DFT results

We ran GGA-PBEsol on MnF2 [P42/mnm, #136] (lattice parameters set to FeF2 values) (remark: doubtful) and found that its calculated bandgap is 1.6 eV. Experiment gives unstrained MnF2 (rutile, P42/mnm) a band gap of 9.0 eV.
When GeScSbTe4 [I-4m2, #119] (-0.75% axial strain in the [001] direction) is calculated with GGA-PBE, the calculated bandgap is 0.0 eV.
When Hf3WO8 [P1, #1] is calculated with CHGNet 0.3.0 (machine-learned potential), the average volume per atom is 12 A^3/atom.
We ran HSE06@PBE on Zr3Se2S4 [P-1, #2] (lattice parameters set to Sn3Se2S4 values) and found that its calculated minimum direct energy gap is 2.171 eV.
When half-Heusler YPdBi is calculated with HSE, the calculated minimum direct energy gap is 0.549 eV. When it is measured, the band gap is 0.1 eV (4.6 K, scanning tunnelling spectroscopy).
We ran SevenNet-l3i5 (machine-learned potential) on ordered Ba0.75Ca0.25Si2 [Cmmm, #65] (remark: without LO-TO splitting) and found that its highest-frequency Γ mode without LO–TO splitting is 352 1/cm.
When SrFe2HfO6 [R3] (+2% biaxial strain in the (0001) plane) is calculated with optB88-vdW, the maximum atom-resolved spin moment is 3.755 μ_B.
We ran Stillinger-Weber (force field) on HgZnTe2 [P-4m2] (-2.25% uniaxial strain along [110], other dimensions held) and found that its minimum optical phonon frequency ω_min at the Γ point (imaginary modes negative) is 64.37 1/cm.
When Ni5Cu3Sn4 [P3m1, #156] is calculated with GGA-PBE, the mean density of states in a window of roughly ±0.4 eV centred on EF is 0.393 states/eV per atom.
When Ba3Si2 [P43212, #96] is calculated with PBE+D3(BJ), the elastic constant C13 is 24.61 GPa, the elastic constant C33 is 62.72 GPa, the elastic constant C44 is 24.13 GPa, the νH is 0.281, the longitudinal wave velocity of the polycrystalline aggregate is 3.478 km/s and the vt (polycrystal) is 1.919 km/s.
When Co3IrSi8 [C2/m, #12] is calculated with DFT-LDA, the mean density of states in a window of roughly ±0.4 eV centred on EF is 0.351 states/eV per atom.
When a two-dimensional (2D) nanosheet of Bi2Te3 is calculated with CHGNet 0.3.0 (machine-learned potential), the minimum optical phonon frequency ω_min at the Γ point (imaginary modes negative) is 11.20 1/cm.
When MgLiSn [F-43m, #216] is calculated with PET-OMAD-S (machine-learned potential), the bulk elastic modulus is 35 GPa.
When TaMoSe4 [P-6m2, #187] ((0001) in-plane biaxial strain of +1%) is calculated with PBE+D3(BJ) (remark: without LO-TO splitting), the highest-frequency Γ mode without LO–TO splitting is 330 1/cm.
We ran PBE+U on Sr3FeNiO6 [R-3c, #167] and found that its E_f is -2.4 eV per atom.
We ran GGA-PBEsol on a two-dimensional (2D) nanosheet of Hf2ZrS6 (-1% in-plane biaxial strain) and found that its calculated minimum direct energy gap is 1.040 eV.
We ran HSE06@PBE on a two-dimensional (2D) nanosheet of In2GaTe3 and found that its calculated minimum direct energy gap is 2.255 eV.
We ran rev-vdW-DF2 on CdSiSe2 [P-6m2, #187] (-1% axial strain in the [0001] direction) and found that its unit-cell parameter a is 4.409 angstrom, its unit-cell parameter c is 12.44 angstrom, its D_calc is 4.732 g/cm³, its mean nearest-neighbour (NN) spacing is 2.524 angstrom, its shortest Cd nearest-neighbour distance is 2.716 angstrom and its largest Cd–ligand distance in the first coordination shell is 2.764 angstrom.
We ran GW (G0W0 from PBE) on SrTiO3 [Pm, #6] (lattice parameters set to BaTiO3 values) and found that its calculated minimum direct energy gap is 4.242 eV. Experimentally, unstrained SrTiO3 (cubic perovskite) has a smallest direct gap of 3.75 eV (298 K, Gamma-Gamma).
We ran GGA-PBEsol on Ag2Li2Ta3NbO12 [R3, #146] (+1.6% (0001) biaxial strain, out-of-plane dimension fixed) and found that its calculated minimum direct energy gap is 2.117 eV.
We ran GGA-PBEsol on Ge3TiO8 [P2/m, #10] (lattice parameters set to Ge3SiO8 values) and found that its static k value is 23.
We ran PBEsol0 on Y6ScInN8 [C2/m] and found that its calculated minimum direct energy gap is 2.220 eV.
We ran WC on CuInO2 [P4mm, #99] (under 6 GPa pressure) and found that its mean density of states in a window of roughly ±0.2 eV centred on EF is 0.278 states/eV per atom and its average band velocity magnitude at EF is 5.903 10⁵ m/s.
When W2Mo2S3Se5 [P3m1, #156] (under 4 GPa pressure) is calculated with HSE06@PBE, the calculated minimum direct energy gap is 1.993 eV.